Relaxed structures from a DFT study of Mn on Ta's site in Ta3N5 (Cmcm)

They can include metastable forms and reference structures, such as a clean host or a free molecule. Learned potentials proposed many of the starting structures, and made any amorphous part.

A periodic cell (MnN50Ta29, atomic moments summing to 2 μB), relaxed in r2SCAN with forces of up to 0.19 eV/Å left:
80
Lattice="0 -10.2616 0 0 0 10.2984 -9.6807 -5.1308 0" pbc="T T T"
Ta -7.731 -11.629 0.613
Ta -3.867 -11.633 0.605
Ta -9.678 -6.484 0.636
Ta -5.804 -6.502 0.607
Ta -1.94 -6.499 0.616
N -5.802 -12.234 0.759
N -7.746 -7.098 0.763
N -3.878 -7.106 0.756
N 0 -7.091 0.763
N -1.934 -1.967 0.762
N -7.737 -9.769 1.221
N -3.866 -9.783 1.218
N -5.813 -4.653 1.218
N -1.944 -4.639 1.219
N -0.004 -9.78 1.272
N -7.742 -12.685 2.564
Ta -3.874 -8.256 2.577
Ta -7.745 -8.247 2.574
Ta -0.011 -8.223 2.576
N -5.803 -7.579 2.579
N -1.944 -7.553 2.566
Ta -5.828 -3.123 2.577
Ta -1.956 -3.117 2.578
N -3.88 -2.447 2.579
N -0.001 -2.407 2.59
N -7.766 -9.778 3.932
N -3.864 -9.794 3.919
N -5.821 -4.666 3.917
N -1.919 -4.646 3.929
N -9.673 -14.862 4.004
N -5.831 -12.259 4.407
N -7.737 -7.093 4.391
N -3.851 -7.125 4.41
N 0 -7.096 4.358
N -1.945 -1.962 4.394
Ta -7.775 -11.648 4.539
Ta -3.886 -11.644 4.527
Ta -9.676 -6.517 4.514
Ta -5.789 -6.514 4.53
Ta -1.901 -6.513 4.541
Mn -0.005 -8.979 5.69
Ta -7.741 -8.892 5.764
Ta -3.825 -8.904 5.774
Ta -5.86 -3.774 5.768
Ta -1.944 -3.758 5.768
N -7.844 -13.458 5.906
N -5.795 -8.326 5.909
N -1.828 -8.329 5.899
N -9.679 -8.218 5.904
N -3.884 -3.192 5.907
N -9.678 -5.5 6.345
N -3.868 -10.758 6.367
N -7.759 -10.747 6.377
N -5.811 -5.63 6.366
N -1.915 -5.618 6.376
N -5.833 -12.984 7.69
Ta -7.779 -12.295 7.712
Ta -3.873 -12.294 7.708
N -3.841 -7.851 7.688
N -7.743 -7.79 7.711
Ta -5.785 -7.163 7.712
Ta -1.874 -7.163 7.716
Ta -9.666 -7.096 7.74
N -1.931 -2.664 7.708
N -9.676 -12.934 7.814
N -3.883 -10.752 9.066
N -7.756 -10.74 9.072
N -9.675 -5.591 9.089
N -5.795 -5.621 9.065
N -1.921 -5.61 9.071
N -9.678 -8.27 9.506
N -5.805 -8.298 9.519
N -3.872 -3.167 9.52
N -7.734 -13.417 9.559
N -1.943 -8.29 9.554
Ta -7.75 -8.895 9.673
Ta -3.871 -8.898 9.674
Ta -0.002 -8.862 9.68
Ta -5.814 -3.767 9.673
Ta -1.937 -3.763 9.671

A periodic cell (MnN50Ta29, charge -2, atomic moments summing to 3.8 μB), relaxed in r2SCAN with forces of up to 0.20 eV/Å left:
80
Lattice="0 -10.2616 0 0 0 10.2984 -9.6807 -5.1308 0" pbc="T T T"
Ta -7.738 -11.629 0.609
Ta -3.86 -11.631 0.62
Ta -9.676 -6.487 0.609
Ta -5.811 -6.503 0.621
Ta -1.93 -6.5 0.613
N -9.679 -12.216 0.745
N -5.8 -12.231 0.764
N -7.748 -7.09 0.767
N -3.879 -7.101 0.763
N -1.933 -1.961 0.767
N -7.751 -9.779 1.222
N -3.882 -9.781 1.231
N -0.002 -9.773 1.212
N -5.802 -4.65 1.229
N -1.933 -4.649 1.222
N -7.743 -12.687 2.576
Ta -7.77 -8.26 2.576
Ta -0.011 -8.262 2.583
Ta -3.884 -8.245 2.574
N -5.813 -7.577 2.571
N -1.94 -7.558 2.574
Ta -5.819 -3.114 2.577
Ta -1.932 -3.128 2.576
N -0.002 -2.466 2.554
N -3.871 -2.442 2.574
N -0.001 -9.807 3.842
N -7.77 -9.802 3.932
N -3.863 -9.783 3.925
N -5.815 -4.651 3.924
N -1.909 -4.671 3.931
N -5.803 -12.232 4.386
N -0.001 -7.175 4.414
N -7.744 -7.1 4.374
N -3.879 -7.098 4.381
N -1.935 -1.972 4.379
Ta -3.857 -11.634 4.534
Ta -5.819 -6.5 4.538
Ta -7.751 -11.685 4.57
Ta -1.929 -6.553 4.575
Ta -9.677 -6.461 4.554
Mn -0.001 -8.915 5.603
Ta -1.926 -3.777 5.748
Ta -7.75 -8.909 5.752
Ta -3.85 -8.883 5.775
Ta -5.829 -3.75 5.779
N -7.719 -13.401 5.933
N -9.676 -8.312 5.907
N -5.813 -8.29 5.909
N -1.96 -8.266 5.935
N -3.86 -3.163 5.909
N -9.675 -5.584 6.327
N -7.728 -10.743 6.393
N -3.862 -10.747 6.373
N -5.814 -5.616 6.375
N -1.946 -5.612 6.393
N -5.784 -12.978 7.737
Ta -7.759 -12.31 7.7
Ta -3.852 -12.283 7.714
N -3.892 -7.851 7.745
N -7.749 -7.815 7.726
Ta -5.809 -7.152 7.718
Ta -1.901 -7.18 7.707
Ta -9.672 -7.069 7.672
N -1.923 -2.676 7.723
N -9.677 -12.85 7.853
N -7.725 -10.74 9.076
N -3.879 -10.745 9.074
N -9.674 -5.594 9.068
N -5.795 -5.614 9.075
N -1.952 -5.61 9.078
N -5.822 -8.287 9.548
N -3.857 -3.156 9.545
N 0 -3.143 9.528
N -7.721 -13.428 9.554
Ta -0.004 -8.858 9.65
N -1.956 -8.301 9.553
Ta -7.765 -8.891 9.662
Ta -3.889 -8.889 9.673
Ta -5.8 -3.758 9.674
Ta -1.924 -3.761 9.662

A periodic cell (MnN50Ta29, charge -1, atomic moments summing to 2.9 μB), relaxed in r2SCAN with forces of up to 0.23 eV/Å left:
80
Lattice="0 -10.2616 0 0 0 10.2984 -9.6807 -5.1308 0" pbc="T T T"
Ta -7.745 -11.624 0.605
Ta -3.868 -11.633 0.609
Ta -9.679 -6.495 0.638
Ta -5.808 -6.503 0.611
Ta -1.928 -6.496 0.605
N -5.81 -12.233 0.758
N -7.745 -7.096 0.763
N -3.873 -7.103 0.756
N -0.001 -7.094 0.75
N -1.94 -1.966 0.763
N -7.754 -9.776 1.219
N -3.871 -9.781 1.221
N -5.814 -4.649 1.221
N -1.93 -4.645 1.218
N -0.005 -9.776 1.263
N -7.755 -12.679 2.58
Ta -7.769 -8.248 2.577
Ta -3.881 -8.244 2.571
Ta -0.014 -8.245 2.6
N -5.813 -7.577 2.572
N -1.938 -7.547 2.578
Ta -5.827 -3.112 2.576
Ta -1.937 -3.115 2.577
N -3.878 -2.446 2.576
N -0.005 -2.432 2.572
N -7.772 -9.791 3.93
N -3.862 -9.791 3.914
N -5.817 -4.657 3.917
N -1.909 -4.659 3.929
N -0.005 -9.716 3.983
N -5.813 -12.242 4.393
N -7.751 -7.092 4.383
N -3.874 -7.113 4.39
N -0.005 -7.147 4.449
N -1.93 -1.963 4.387
Ta -3.865 -11.643 4.528
Ta -5.813 -6.506 4.529
Ta -7.753 -11.662 4.551
Ta -1.931 -6.527 4.55
Ta -9.677 -6.442 4.595
Mn -0.005 -8.835 5.716
Ta -7.745 -8.9 5.76
Ta -3.843 -8.903 5.76
Ta -5.838 -3.768 5.77
Ta -1.929 -3.767 5.761
N -7.772 -13.455 5.898
N -9.673 -8.27 5.909
N -5.805 -8.307 5.907
N -1.904 -8.322 5.902
N -3.865 -3.178 5.904
N -7.735 -10.751 6.383
N -3.869 -10.755 6.367
N -5.805 -5.623 6.368
N -1.942 -5.62 6.382
N -9.671 -5.542 6.372
N -9.673 -12.978 7.723
N -5.805 -12.979 7.708
Ta -7.756 -12.314 7.689
Ta -3.855 -12.292 7.71
N -3.864 -7.852 7.714
N -7.742 -7.813 7.723
Ta -5.795 -7.161 7.712
Ta -1.897 -7.185 7.691
Ta -9.666 -7.064 7.691
N -1.921 -2.673 7.717
N -3.874 -10.751 9.066
N -7.758 -10.748 9.064
N -9.675 -5.596 9.099
N -5.798 -5.619 9.066
N -1.918 -5.617 9.063
N -7.737 -13.425 9.537
N -9.679 -8.271 9.529
N -5.808 -8.297 9.534
N -1.935 -8.294 9.537
N -3.865 -3.168 9.53
Ta -7.761 -8.892 9.659
Ta -3.874 -8.894 9.669
Ta 0 -8.875 9.682
Ta -5.809 -3.764 9.673
Ta -1.923 -3.765 9.662

A periodic cell (MnN50Ta29, charge +1, atomic moments summing to 1.2 μB), relaxed in r2SCAN with forces of up to 0.18 eV/Å left:
80
Lattice="0 -10.2616 0 0 0 10.2984 -9.6807 -5.1308 0" pbc="T T T"
Ta -7.733 -11.648 0.63
Ta -3.867 -11.638 0.61
Ta -9.674 -6.512 0.638
Ta -5.797 -6.507 0.615
Ta -1.93 -6.513 0.626
N -9.677 -12.258 0.777
N -5.803 -12.247 0.758
N -7.742 -7.117 0.767
N -3.866 -7.114 0.759
N -1.93 -1.984 0.766
N -7.716 -9.786 1.233
N -3.84 -9.79 1.222
N -5.827 -4.66 1.223
N -1.945 -4.654 1.232
N -9.674 -14.935 1.268
N -7.737 -12.697 2.57
Ta -7.694 -8.25 2.583
Ta -3.858 -8.262 2.586
N -5.79 -7.584 2.581
N -1.937 -7.57 2.575
N -9.679 -7.504 2.605
Ta -5.833 -3.132 2.59
Ta -1.993 -3.122 2.587
N -3.884 -2.45 2.583
Ta -0.007 -8.234 2.65
N -7.741 -9.756 3.94
N -3.883 -9.793 3.926
N -5.796 -4.664 3.926
N -1.936 -4.625 3.939
N -9.672 -14.839 4.089
N -9.675 -12.133 4.306
N -5.829 -12.261 4.416
N -7.726 -7.068 4.386
N -3.843 -7.124 4.412
Ta -9.671 -6.508 4.376
N -1.945 -1.938 4.391
Ta -7.775 -11.629 4.54
Ta -3.893 -11.637 4.541
Ta -5.77 -6.506 4.548
Ta -1.89 -6.495 4.541
Ta -7.739 -8.864 5.769
Ta -3.823 -8.903 5.77
Ta -5.855 -3.773 5.772
Ta -1.933 -3.727 5.773
Mn -9.676 -14.135 5.932
N -7.83 -13.46 5.891
N -5.798 -8.315 5.919
N -1.836 -8.329 5.888
N -9.671 -8.099 5.901
N -3.87 -3.183 5.917
N -3.856 -10.753 6.378
N -7.785 -10.732 6.378
N -5.809 -5.625 6.379
N -1.871 -5.6 6.378
N -9.68 -5.381 6.525
N -9.67 -13.052 7.669
N -5.832 -12.968 7.696
Ta -7.757 -12.294 7.696
Ta -3.872 -12.295 7.719
N -7.732 -7.816 7.737
N -3.832 -7.832 7.695
Ta -5.776 -7.166 7.727
Ta -1.891 -7.163 7.69
N -1.932 -2.686 7.731
Ta -9.662 -7.188 7.838
N -7.765 -10.757 9.076
N -3.864 -10.757 9.074
N -9.673 -5.616 9.078
N -5.808 -5.628 9.076
N -1.914 -5.625 9.076
N -7.756 -13.417 9.534
N -9.674 -8.312 9.531
N -5.782 -8.318 9.526
N -1.91 -8.288 9.53
N -3.884 -3.184 9.525
Ta -9.677 -14.008 9.748
Ta -7.71 -8.922 9.688
Ta -3.845 -8.903 9.684
Ta -5.825 -3.771 9.684
Ta -1.962 -3.789 9.688

A periodic cell (MnN50Ta29, charge +2), relaxed in r2SCAN with forces of up to 0.19 eV/Å left:
80
Lattice="0 -10.2616 0 0 0 10.2984 -9.6807 -5.1308 0" pbc="T T T"
Ta -7.73 -11.627 0.606
Ta -3.88 -11.628 0.602
Ta -5.811 -6.496 0.611
Ta -1.964 -6.505 0.632
Ta 0 -1.358 0.646
N -5.812 -12.238 0.754
N -7.755 -7.108 0.772
N -3.886 -7.107 0.762
N -0.007 -7.102 0.771
N -1.936 -1.979 0.764
N -7.716 -9.776 1.23
N -3.856 -9.782 1.22
N -5.842 -4.651 1.217
N -1.981 -4.645 1.227
N -0.013 -9.782 1.283
N -7.745 -12.688 2.569
Ta -7.703 -8.256 2.578
Ta -3.874 -8.267 2.588
Ta -0.006 -8.171 2.566
N -5.8 -7.582 2.589
N -1.955 -7.556 2.565
Ta -5.84 -3.128 2.58
Ta -2.006 -3.112 2.58
N -3.897 -2.441 2.585
N -0.008 -2.373 2.619
N -7.769 -9.754 3.945
N -3.885 -9.795 3.931
N -5.804 -4.662 3.918
N -1.945 -4.617 3.93
N -9.629 -14.81 4.123
N -0.015 -7.013 4.29
N -5.851 -12.26 4.417
N -7.736 -7.063 4.395
N -3.843 -7.132 4.433
Ta -9.674 -6.544 4.396
N -1.953 -1.938 4.395
Ta -7.803 -11.635 4.542
Ta -3.92 -11.645 4.535
Ta -5.776 -6.496 4.532
Ta -1.9 -6.464 4.515
Mn -0.12 -9.058 5.801
Ta -7.756 -8.871 5.769
Ta -3.88 -8.91 5.783
Ta -5.889 -3.774 5.777
Ta -1.957 -3.718 5.786
N -7.874 -13.461 5.888
N -1.801 -8.384 5.873
N -5.812 -8.334 5.922
N -3.89 -3.187 5.912
N -0.004 -2.958 5.9
N -3.883 -10.758 6.377
N -7.808 -10.731 6.38
N -5.84 -5.63 6.369
N -1.878 -5.607 6.361
N -0.1 -0.238 6.518
N -5.854 -12.971 7.684
Ta -7.789 -12.294 7.686
Ta -3.894 -12.297 7.714
N -0.018 -7.893 7.702
N -7.747 -7.8 7.735
N -3.828 -7.827 7.674
Ta -5.784 -7.154 7.728
Ta -1.89 -7.117 7.723
N -1.947 -2.693 7.724
Ta -9.672 -7.177 7.844
N -3.871 -10.752 9.07
N -7.769 -10.744 9.072
N -9.673 -5.606 9.086
N -5.812 -5.621 9.072
N -1.921 -5.612 9.072
N -7.768 -13.407 9.535
N -5.792 -8.306 9.52
N -1.932 -8.271 9.545
N -3.898 -3.174 9.522
N -0.006 -3.168 9.531
Ta -7.722 -8.905 9.682
Ta -3.86 -8.9 9.681
Ta -0.01 -8.86 9.707
Ta -5.839 -3.761 9.677
Ta -1.976 -3.765 9.693

A periodic cell (MnN50Ta29, atomic moments summing to 2 μB), relaxed in r2SCAN with forces of up to 0.25 eV/Å left:
80
Lattice="0 -10.2616 0 0 0 10.2984 -9.6807 -5.1308 0" pbc="T T T"
Ta -7.735 -11.592 0.59
Ta -3.879 -11.606 0.59
Ta -5.816 -6.479 0.59
Ta -1.961 -6.464 0.596
Ta -0.009 -1.332 0.622
N -5.813 -12.206 0.748
N -3.891 -7.079 0.744
N -0.012 -7.051 0.741
N -7.757 -7.071 0.751
N -1.946 -1.939 0.752
N -3.882 -9.758 1.204
N -7.754 -9.742 1.206
N -5.822 -4.628 1.201
N -1.955 -4.612 1.203
N -0.012 -9.748 1.262
Ta -0.02 -8.175 2.514
N -7.756 -12.663 2.554
Ta -7.766 -8.224 2.555
Ta -3.89 -8.233 2.56
N -5.814 -7.554 2.567
N -1.955 -7.526 2.551
Ta -5.835 -3.1 2.557
Ta -1.959 -3.093 2.559
N -3.892 -2.425 2.567
N -0.014 -2.392 2.574
N -7.788 -9.762 3.917
N -3.867 -9.774 3.904
N -5.833 -4.644 3.902
N -1.915 -4.632 3.914
N -0.016 -9.71 3.984
N -5.846 -12.236 4.393
N -7.748 -7.077 4.377
N -3.861 -7.106 4.398
N -0.013 -7.12 4.369
N -1.957 -1.948 4.379
Ta -7.781 -11.626 4.528
Ta -3.897 -11.625 4.511
Ta -5.803 -6.492 4.51
Ta -1.92 -6.494 4.527
Ta -0.006 -1.397 4.576
Mn -0.016 -8.914 5.566
Ta -7.741 -8.882 5.753
Ta -3.831 -8.887 5.762
Ta -5.872 -3.755 5.758
Ta -1.961 -3.746 5.757
N -7.86 -13.446 5.899
N -5.802 -8.308 5.894
N -1.835 -8.319 5.896
N -3.897 -3.177 5.889
N -0.008 -3.093 5.887
N -0.006 -0.374 6.326
N -7.761 -10.732 6.365
N -3.884 -10.741 6.351
N -5.825 -5.611 6.351
N -1.948 -5.603 6.361
N -5.84 -12.966 7.673
Ta -7.792 -12.274 7.7
Ta -3.883 -12.271 7.694
N -7.757 -7.775 7.695
N -3.857 -7.836 7.677
Ta -5.802 -7.14 7.695
Ta -1.889 -7.141 7.706
N -1.942 -2.644 7.691
Ta 0 -1.899 7.687
N -0.007 -7.741 7.826
N -7.757 -10.713 9.056
N -3.894 -10.728 9.05
N -5.804 -5.595 9.05
N -1.94 -5.582 9.055
N -0.01 -0.428 9.082
N -7.741 -13.394 9.546
N -5.82 -8.269 9.509
N -1.959 -8.267 9.543
N -3.881 -3.137 9.509
N -0.01 -3.1 9.5
Ta -7.771 -8.859 9.648
Ta -1.94 -3.729 9.649
Ta -3.888 -8.873 9.655
Ta -0.014 -8.831 9.652
Ta -5.822 -3.741 9.655

A periodic cell (MnN50Ta29, charge +1, atomic moments summing to 1.2 μB), relaxed in r2SCAN with forces of up to 0.31 eV/Å left:
80
Lattice="0 -10.2616 0 0 0 10.2984 -9.6807 -5.1308 0" pbc="T T T"
Ta -7.716 -11.629 0.601
Ta -3.867 -11.631 0.604
Ta -9.675 -6.477 0.646
Ta -5.803 -6.5 0.604
Ta -1.959 -6.496 0.613
N -5.797 -12.235 0.761
N -7.747 -7.1 0.769
N -3.883 -7.107 0.758
N 0 -7.074 0.752
N -1.929 -1.968 0.765
N -7.722 -9.77 1.223
N -3.865 -9.784 1.217
N -5.814 -4.653 1.215
N -1.962 -4.638 1.22
N -9.673 -14.903 1.284
Ta -0.006 -8.173 2.519
N -7.737 -12.693 2.562
Ta -7.729 -8.253 2.571
Ta -3.874 -8.261 2.58
N -5.8 -7.58 2.585
N -1.949 -7.55 2.557
Ta -5.822 -3.13 2.574
Ta -1.967 -3.123 2.572
N -3.881 -2.446 2.584
N -0.001 -2.406 2.598
N -7.771 -9.776 3.938
N -3.859 -9.797 3.92
N -5.817 -4.667 3.917
N -1.908 -4.644 3.932
N -0.032 -9.733 4.022
N 0 -7.091 4.326
N -5.84 -12.265 4.413
N -7.732 -7.088 4.389
N -3.841 -7.133 4.418
N -1.95 -1.961 4.395
Ta -7.786 -11.649 4.542
Ta -3.905 -11.643 4.528
Ta -9.676 -6.598 4.502
Ta -5.774 -6.511 4.527
Ta -1.894 -6.506 4.531
Mn -0.031 -9.014 5.622
Ta -7.733 -8.896 5.768
Ta -3.826 -8.908 5.782
Ta -5.869 -3.778 5.774
Ta -1.952 -3.761 5.78
N -7.878 -13.472 5.91
N -1.786 -8.351 5.896
N -5.791 -8.333 5.909
N -9.678 -8.196 5.908
N -3.887 -3.199 5.908
N -9.664 -5.46 6.335
N -3.875 -10.762 6.368
N -7.763 -10.748 6.377
N -5.816 -5.634 6.366
N -1.919 -5.622 6.369
N -5.836 -12.987 7.683
Ta -7.783 -12.291 7.713
Ta -3.88 -12.295 7.712
N -3.833 -7.856 7.677
N -7.742 -7.782 7.713
Ta -5.775 -7.162 7.713
Ta -1.868 -7.15 7.727
N -1.931 -2.664 7.71
Ta -9.661 -7.122 7.789
N -9.677 -12.888 7.863
N -3.879 -10.753 9.066
N -7.74 -10.735 9.072
N -9.678 -5.59 9.092
N -5.789 -5.622 9.066
N -1.932 -5.605 9.07
N -9.676 -8.272 9.512
N -5.802 -8.296 9.517
N -3.873 -3.163 9.521
N -7.73 -13.414 9.562
N -1.948 -8.288 9.56
Ta -7.737 -8.892 9.682
Ta -3.87 -8.901 9.675
Ta -0.003 -8.849 9.667
Ta -5.814 -3.768 9.671
Ta -1.947 -3.759 9.676

A periodic cell (MnN100Ta59, charge +2), relaxed in r2SCAN with forces of up to 0.12 eV/Å left:
160
Lattice="5.8084 -5.1308 10.2984 5.8084 -5.1308 -10.2984 13.553 5.1308 0" pbc="T T T"
Ta 15.493 -1.363 -9.682
N 13.559 -1.959 -9.53
N 5.82 -4.628 -9.025
Ta 9.676 -3.109 -7.722
Ta 13.532 -3.109 -7.716
N 11.607 -2.412 -7.715
N 15.48 -2.434 -7.716
N 9.676 -4.643 -6.375
N 13.549 -4.636 -6.368
N 15.489 0.49 -6.377
N 5.792 -4.546 -6.223
N 9.649 -1.988 -5.877
N 13.533 -1.957 -5.898
N 17.412 -1.911 -5.912
N 21.309 -1.913 -5.91
Ta 19.357 -1.415 -5.909
Ta 9.7 -6.486 -5.766
Ta 11.587 -1.359 -5.763
Ta 15.462 -1.352 -5.764
Ta 7.708 -1.347 -5.781
Mn 5.863 -3.91 -4.578
Ta 9.654 -3.761 -4.522
Ta 13.544 -3.752 -4.522
Ta 17.427 -3.718 -4.514
Ta 15.559 1.372 -4.524
N 4.021 -3.204 -4.414
N 7.583 -3.229 -4.418
N 11.593 -3.177 -4.385
N 15.496 -3.155 -4.382
N 19.363 -2.952 -4.401
N 13.583 1.962 -4.385
N 9.676 -5.608 -3.919
N 13.556 -5.602 -3.917
N 7.726 -0.487 -3.937
N 11.605 -0.476 -3.924
N 15.507 -0.475 -3.921
N 19.388 -0.212 -3.831
N 11.623 -7.827 -2.563
Ta 9.691 -7.139 -2.562
Ta 13.567 -7.137 -2.571
N 9.637 -2.699 -2.615
N 13.539 -2.677 -2.581
N 17.424 -2.67 -2.56
N 21.3 -2.677 -2.559
Ta 3.931 -2.017 -2.596
Ta 7.699 -1.992 -2.574
Ta 11.596 -2.008 -2.582
Ta 15.48 -2.004 -2.565
N 11.635 2.449 -2.576
N 15.534 2.423 -2.606
Ta 13.584 3.107 -2.59
N 5.819 -2.696 -2.529
Ta 19.363 -2.032 -2.445
N 9.669 -5.6 -1.223
N 13.559 -5.594 -1.226
N 17.419 -5.596 -1.219
N 21.321 -5.601 -1.219
N 3.897 -0.476 -1.227
N 7.733 -0.472 -1.225
N 11.613 -0.465 -1.226
N 15.488 -0.469 -1.218
N 19.358 -0.466 -1.236
N 9.692 -8.285 -0.75
N 13.564 -8.275 -0.756
N 19.361 -3.162 -0.767
N 3.876 -3.144 -0.75
N 11.599 -3.138 -0.772
N 15.477 -3.149 -0.758
N 9.693 1.986 -0.761
N 13.572 1.996 -0.768
N 7.746 -3.138 -0.744
Ta 11.636 -8.871 -0.613
Ta 17.393 -3.758 -0.598
Ta 21.331 -3.76 -0.601
Ta 5.811 -3.718 -0.615
Ta 9.668 -3.743 -0.616
Ta 13.536 -3.742 -0.617
Ta 7.752 1.382 -0.617
Ta 11.63 1.385 -0.625
Ta 15.504 1.384 -0.618
Ta 9.662 -6.471 0.619
Ta 13.58 -6.472 0.612
Ta 17.43 -6.488 0.623
Ta 3.877 -1.352 0.609
Ta 7.75 -1.359 0.628
Ta 15.486 -1.353 0.625
Ta 11.613 -1.35 0.617
Ta 13.561 3.795 0.596
Ta 19.358 -1.358 0.664
N 11.62 -7.067 0.754
N 15.5 -7.088 0.758
N 5.81 -1.977 0.77
N 9.682 -1.955 0.768
N 13.55 -1.954 0.76
N 17.423 -1.959 0.764
N 21.291 -1.961 0.755
N 11.633 3.178 0.776
N 15.489 3.179 0.78
N 5.816 -4.646 1.232
N 9.675 -4.628 1.226
N 13.55 -4.625 1.226
N 17.421 -4.632 1.234
N 21.302 -4.64 1.229
N 3.881 0.495 1.224
N 7.736 0.496 1.226
N 11.618 0.503 1.23
N 15.504 0.501 1.232
Ta 11.617 -8.147 2.523
N 9.667 -7.547 2.556
N 13.57 -7.545 2.556
Ta 5.828 -3.116 2.589
Ta 9.689 -3.098 2.589
Ta 13.551 -3.091 2.579
Ta 17.415 -3.095 2.589
Ta 21.302 -3.104 2.584
N 3.885 -2.439 2.583
N 7.752 -2.416 2.583
N 11.622 -2.399 2.585
N 15.491 -2.399 2.585
N 19.366 -2.401 2.575
Ta 11.574 2.022 2.571
Ta 15.537 2.023 2.574
N 13.556 2.748 2.623
N 5.835 -4.647 3.937
N 9.686 -4.631 3.931
N 13.567 -4.626 3.924
N 17.405 -4.636 3.929
N 11.634 0.521 3.943
N 15.48 0.518 3.944
N 11.621 -7.026 4.288
N 5.817 -1.969 4.4
N 9.691 -1.951 4.404
N 13.561 -1.957 4.401
N 17.438 -1.954 4.403
N 21.326 -1.986 4.412
Ta 9.725 -6.497 4.534
Ta 7.754 -1.357 4.539
Ta 19.387 -1.372 4.55
Ta 11.627 -1.342 4.542
Ta 15.495 -1.345 4.544
Ta 5.821 -3.756 5.776
Ta 9.692 -3.751 5.77
Ta 13.563 -3.742 5.772
Ta 17.442 -3.747 5.774
Ta 15.491 1.41 5.784
N 3.868 -3.16 5.919
N 7.753 -3.153 5.92
N 11.626 -3.131 5.913
N 15.5 -3.132 5.914
N 9.701 -5.616 6.371
N 19.381 -0.479 6.389
N 11.666 -0.439 6.387
N 15.456 -0.442 6.388
N 9.692 -2.685 7.726
N 13.564 -2.689 7.726
Ta 11.63 -1.998 7.727
Ta 15.502 -2.003 7.725
N 19.383 -0.463 9.087
N 11.628 -3.139 9.537
Ta 9.695 -3.754 9.674
